DFT results

compound & symmetry & system & lab value & method & remark & result \\
\hline
Ba3 Lu1 O9 Sb2 & #71 & gap: G0W0, wavelength: 311, thickness: 500 & - & r²SCAN with independent particles and G0W0's gap, where absorption reaches 1 per μm & by direct transitions alone, 0.14 eV above the indirect gap & E(α = 1 μm⁻¹) 3.50 eV \\
orthorhombic KNa$_{2}$NiGe$_{3}$ & Cmcm, No. 63 & - & - & r²SCAN+rVV10 & - & ω$_{p}$,max/ω$_{p}$,mid 7.2 \\
triclinic Sb(SO$_{4}$)F & P$\bar{1}$, No. 2 & - & - & r²SCAN+rVV10 & - & volume 13.8 Å3/atom \\
orthorhombic LaThBeSi$_{3}$ & Imm2, No. 44 & - & - & DFT (PBEsol) & - & Allen–Dynes logarithmic average frequency 23.1 meV; product λ⟨ω²⟩ of EPC constant and mean square phonon frequency 254 meV² \\
β-arsenic telluride & R$\bar{3}$m, No. 166 & - & highest zone-centre phonon 198.3 cm⁻¹ (powder, 295 K, Raman scattering) & r²SCAN+rVV10 & without LO-TO splitting & highest-frequency Γ mode without LO–TO splitting 206 cm-1 \\
Hf2TaO2N3 & Cmcm & - & - & HSE06 hybrid DFT & - & calculated energy band gap 3.02 eV \\
cubic Yb$_{4}$MgRh$_{6}$Sb$_{6}$ & Im$\bar{3}$m, No. 229 & - & - & r2SCAN meta-GGA & - & crystallographic density D$_{x}$ 9.86 g/cc; formation energy with respect to competing phases 26 meV/atom; atomization energy per atom 4.26 eV atom⁻¹; density of states at the Fermi energy 1.11 per eV per atom \\
orthorhombic CsLiHfSe$_{3}$ & Cmcm, No. 63 & - & - & r²SCAN, of the electrons alone, at long wavelengths & - & linear birefringence 0.592; refractive index 2.504 \\
delafossite CuAlO2 & R-3m & temperature: 300, bands: hse06, carriers: holes, doping: 19 & - & strained cells' stresses (r²SCAN) & - & AMSET input longitudinal modulus 306 GPa \\
tetragonal CsNa$_{2}$BP$_{2}$ & I4/mmm, No. 139 & - & - & rev-vdW-DF2 & - & calculated energy band gap 1.95 eV \\
rhombohedral TcRh$_{4}$ & R$\bar{3}$m, No. 166 & - & - & r2SCAN meta-GGA & - & intrinsic resistivity at 300 K 10.1 μΩ·cm \\
monoclinic Pd$_{2}$TeCl$_{2}$ & C2/c, No. 15 & - & - & r²SCAN+rVV10 & without LO-TO splitting & highest-frequency Γ mode without LO–TO splitting 319 cm-1 \\
rhombohedral RhBO$_{3}$ & R$\bar{3}$c, No. 167 & - & - & r2SCAN meta-GGA & - & r2SCAN electronic dielectric constant 6.91 \\
rhombohedral In$_{2}$S$_{3}$ (indium sulfide) & R$\bar{3}$c, No. 167 & - & - & PBEsol, harmonic & - & highest phonon frequency calculated with PBEsol 333 cm-1; most negative imaginary-mode wavenumber calculated with the PBEsol functional (0 if none) 0 cm-1; PBEsol frequency of the lowest zone-center optical mode (imaginary shown as negative) 62 cm-1; In-projected mean phonon frequency from PBEsol 112 cm-1; PBEsol rms displacement of In along one axis at 298 K 0.106 Å \\
tetragonal B$_{2}$TeSe$_{4}$ & I4/m, No. 87 & - & - & r²SCAN+rVV10 & - & static k value 17.8 \\
wulfenite (lead molybdate) & - & - & - & a calculation of effective masses (r²SCAN on HSE06's structure, without spin-orbit coupling) & - & lowest hole effective mass in any crystal direction 1.307 mₑ; effective hole mass m$_{h}$* along the direction of largest mass 3.798 mₑ; VB1–VB2 splitting at the VBM 0.60 eV \\